Simulation summary

PbSnI₄ (space group Pmm2, No. 25); r²SCAN, averaged at 300 K; average hole effective mass 0.61 m0
AgTi₂(PO₄)₃ (space group R3̄c, No. 167); r²SCAN+rVV10; magnetic moment per atom 0.0 μ_B/atom
NaLiZnS2 (space group I-4m2); r2SCAN; density 2.82 g/cm³; energy of cohesion 3.19 eV atom⁻¹; vs measured: NaLiZnS2 (P-3m1): density 2.885 g/cm³ (calculated from X-ray cell)
hexagonal BN; r²SCAN+D4; density 2.29 g/cm³; energy relative to the most stable decomposition products -1244 meV atom⁻¹; vs measured: density 2.27 g/cm³ (hexagonal, ceramic, sintered)
BaInSn (space group P6̄m2, No. 187); r2SCAN; atomic volume 35 Å³ per atom
NaAsS₂ (space group P2₁/c, No. 14); HSE06; theoretical minimum direct energy gap 2.16 eV; vs measured: band gap 2.23 eV
CaCuSb (space group P63/mmc); r2SCAN; density 5.34 g/cm³; energy relative to the most stable decomposition products -59 meV atom⁻¹; energy of cohesion 3.63 eV atom⁻¹; DOS(E_F) 0.02 per eV per atom
SrZnSb2 (space group I4/mmm); r²SCAN+rVV10; width of the photon-energy interval showing hyperbolic behaviour 1.25 eV; C* 17; perceptual lightness L* 63; red–green coordinate a* 2; yellowness (b*) -17; lowest plasma energy E_p over electric-field directions 0.66 eV
SnWO₄ (space group I4₁/a, No. 88); r2SCAN; atomic volume 14 Å³ per atom; vs measured: SnWO4 (Pnna): volume 13.65 Å³/atom (diffraction)
calcite-type ScBO₃; r2SCAN; electronic dielectric constant 3.63; wavenumber of the softest optical phonon 188 cm-1; maximum zone-center phonon frequency with LO-TO splitting 1383 cm-1; inverse effective dielectric constant (1/ε_∞ − 1/ε_0) 0.200
Mg₃Sb (space group Pm3̄m, No. 221); r²SCAN, harmonic; frequency of the lowest-lying optic mode at the Brillouin-zone centre (r²SCAN, imaginary taken as negative) 108 cm-1; max. phonon frequency at q = 0 (r2SCAN, without NAC) 246 cm-1; lowest wavenumber of the cell-doubling phonons calculated with r2SCAN (negative if imaginary) 64 cm-1; max. imag. phonon freq. (r2SCAN, listed as negative, 0 if none) 0 cm-1; highest lattice vibrational frequency from the r2SCAN meta-GGA 278 cm-1; average phonon frequency (r2SCAN) 152 cm-1
hexagonal Na₃Bi (space group P6₃/mmc, No. 194); r²SCAN with spin-orbit coupling; r2SCAN+SOC band gap 0.00 eV; r2SCAN topological gap 0.00 eV